PtRh(10-10) [R-3m], 4.7 Å slab
functional: PET-OMat-S (machine-learned potential)
surface energy γ: 1.92 J/m2

PbSe [Cmcm], sheet, 3 layers
functional: HSE06@PBE
conduction band minimum below the vacuum level: 3.35 eV
observed: PbSe (Fm-3m): electron affinity = 4.2 eV

ordered GaTe0.25Se0.5S0.25 [P2/m], atomically thin sheet, 1L nanosheet
functional: PBE+D4
remark: doubtful
conduction band minimum below the vacuum level: 4.06 eV

K2Te (potassium telluride) [Fm-3m], (111) face, 14.3 Å slab
functional: r2SCAN
average nearest-neighbor distance: 3.529 Å
slab thickness d between the centres of the outermost atoms: 11.70 Å
shortest interatomic distance: 3.516 Å

AgAu2Pt3(100) [C2], 7.0 Å slab
functional: MACE-MPA-0 (machine-learned potential)
surface energy γ: 1.00 J/m2

C15 HfZn2 [Fd-3m], neutral Zn vacancy, 24-atom cell, Zn-rich
functional: PBEsol
remark: doubtful: it includes the strain energy of another functional's geometry
defect formation energy: 2.45 eV

Sn2CGe [R3m], neutral Ge vacancy, 28-atom cell, from the pure elements
functional: PET-OMAD-S (machine-learned potential)
defect formation energy: -0.37 eV

FeO6RuSr2 [Fm-3m]
functional: PBE
remark: not the ground state
spin polarization near the Fermi level: 32.81 %
largest single-site spin moment (m_max): 3.447 Bohr magnetons

beta-Sn3N4 [P63/m], neutral Li interstitial, 28-atom cell, N-rich
functional: PBE
defect formation energy: -1.08 eV

Br3Cl3CsKPt(11-20) [R3m], 11.2 Å slab
functional: r²SCAN+D3(BJ)-ATM
IP: 6.95 eV

ordered Ge0.5Si2.5N4 [I-4], V(Si)^{0} defect (site 1 of 2), 28-atom supercell
functional: PBE
average displacement of first-nearest-neighbor atoms away from the defect site: 0.114 Å
maximum host-atom displacement: 0.195 Å

Mn2Sb [P4/nmm], (100) surface, 7.7 Å film
functional: PET-OMat-S (machine-learned potential)
remark: not the ground state
surface energy γ: 1.01 J/m2

InN3ScY [P3m1], In(Sc)^{0} defect (site 1 of 2), pure-element reservoirs, 36-atom supercell
functional: MACE-MPA-0 (machine-learned potential)
defect formation energy: 4.50 eV

SSeTi [P3m1]
functional: PBE+D3(BJ)
lattice constant a: 3.415 Å
c lattice constant: 5.739 Å

HfWN2 [P-6m2], (11-20) surface, 5.9 Å film
functional: PBE
surface energy γ: 2.35 J/m2

MgCd2S3 [Imm2], (010) surface, 18.4 Å film
functional: SCAN
conduction band minimum below the vacuum level: 4.23 eV

Fe2LaP2(101) [I4/mmm], 7.1 Å slab
functional: PBEsol
remark: doubtful
average nearest-neighbor distance: 2.343 Å
slab thickness d between the centres of the outermost atoms: 6.045 Å
shortest interatomic distance: 2.137 Å

ZrP2 [Pnma], neutral Zr vacancy, 24-atom cell, P-rich
functional: MACE-MPA-0 (machine-learned potential)
defect formation energy: 1.75 eV

spinel zinc gallate
functional: PBE
formation energy from the elements: -1.77 eV atom⁻¹

Y2GaSn2As [Amm2], (010) surface, 6.6 Å film
functional: MACE-MPA-0 (machine-learned potential)
surface energy γ: 0.81 J/m2

ZnI2O6 [P3], neutral Li interstitial, 27-atom cell, from the pure elements
functional: MACE-MPA-0+D3(BJ) (machine-learned potential)
defect formation energy: -3.36 eV

SnGeBi2Sb2Se8, sheet
functional: PBEsol
formation energy from the elements: -0.28 eV atom⁻¹

Ge3Sn2SiN8 [Pm]
functional: PBE
theoretical density: 5.154 g cm⁻³
average nearest-neighbor distance: 1.848 Å
lattice constant a: 8.253 Å
cell parameter along the b axis: 3.183 Å
c lattice constant: 8.334 Å
cell angle beta (conventional cell): 118.8 degrees

Al (aluminum), thin (0001)-oriented layer, ≈7 Å thick, Al → Ag substitution at the outermost Al sites
functional: PBEsol
vacuum work function: 4.75 eV

Co2HfSi2(100) [I4/mmm], 3.7 Å slab
functional: PBEsol
density of electronic states g(E) within roughly 0.2 eV on either side of the Fermi level: 0.861 states/eV per atom

ordered HgSe0.4Te0.6 [R3m]
functional: vdW-DF-cx
calculated band gap: 0.00 eV

Ba2O6SnTi [Fm-3m], Hf(Sn) defect, 1 in every 4 substituted
functional: PBEsol
remark: doubtful: it includes the strain energy of another functional's geometry
energy of substitution: -6.28 eV

B2 CoGa(110) [Pm-3m], 12.2 Å slab
functional: MS2
remark: doubtful: it includes the strain energy of another functional's geometry
surface energy γ: 1.85 J/m2

Os2Sc(10-10) [P6_3/mmc], 13.4 Å slab
functional: r2SCAN
surface energy γ: 2.65 J/m2

ordered AlSb0.5As0.5 [P-4m2], Ge(Al) defect, 1 in every 16 substituted
functional: SCAN
remark: doubtful: it includes the strain energy of another functional's geometry
energy of substitution: 1.63 eV

alpha-ZrSi [Pnma]
functional: PBE
average volume per atom: 17.7 Å3/atom
observed: volume = 17.41 Å³/atom (diffraction)

wurtzite InAs [P63mc], (11-20) surface, 8.7 Å film
functional: PBE
IP: 5.09 eV
observed: InAs (F-43m): ionisation energy = 5.42 eV